{"formula": "SrLaF5", "sg": "P4/mmm, No. 123", "xc": "r2SCAN+rVV10", "average volume per atom [A^3/atom]": 13.6}
{"formula": "Hf5BAs3", "sg": "P6_3/mcm, No. 193", "xc": "r2SCAN+rVV10", "average volume per atom [A^3/atom]": 16.7}
{"formula": "neodymium antimonide", "sg": "Fm-3m, No. 225", "xc": "r2SCAN+rVV10", "average volume per atom [A^3/atom]": 32.4, "experimental value": "volume 31.54 Å³/atom (diffraction)"}
{"formula": "Ba3Ag2Zn2Sb4", "sg": "P-3m1", "xc": "r2SCAN+rVV10", "average volume per atom [A^3/atom]": 30.3}
{"formula": "MgWTeO6", "sg": "P21212", "xc": "PBE", "average volume per atom [A^3/atom]": 14.1}
{"formula": "AgTe3", "sg": "Im-3m, No. 229", "xc": "r2SCAN", "average volume per atom [A^3/atom]": 28.6, "experimental value": "AgTe3 (R3m): volume 28.44 Å³/atom (diffraction)"}
{"formula": "Fe5Ti3O12", "sg": "P1, No. 1", "xc": "r2SCAN+U", "average volume per atom [A^3/atom]": 10.5}
{"formula": "Ti3VMo3", "sg": "P2/m", "case": "no spin", "xc": "r2SCAN+rVV10", "average volume per atom [A^3/atom]": 15.5}
{"formula": "MnZrCl6", "sg": "R3, No. 146", "xc": "r2SCAN+U", "average volume per atom [A^3/atom]": 27.6}
{"formula": "TlBeF3", "sg": "Pm-3m, No. 221", "xc": "PBE", "average volume per atom [A^3/atom]": 11.9}
{"formula": "(As4S4)(NH3)2", "sg": "C2, No. 5", "xc": "r2SCAN+rVV10", "average volume per atom [A^3/atom]": 18.1}
{"formula": "Rb4C12(CN2)", "sg": "P2/m, No. 10", "xc": "r2SCAN+rVV10", "average volume per atom [A^3/atom]": 15.7}
{"formula": "NaYTe2", "sg": "I4_1/amd, No. 141", "xc": "r2SCAN+rVV10", "average volume per atom [A^3/atom]": 30.6}
{"formula": "ZrMnSn", "sg": "P-62m, No. 189", "xc": "r2SCAN", "average volume per atom [A^3/atom]": 20.2}
{"formula": "LiNdS2", "sg": "R-3m", "xc": "PBE", "average volume per atom [A^3/atom]": 22.2}
{"formula": "CuVCl3", "sg": "P63/m", "xc": "r2SCAN+rVV10", "average volume per atom [A^3/atom]": 20.1}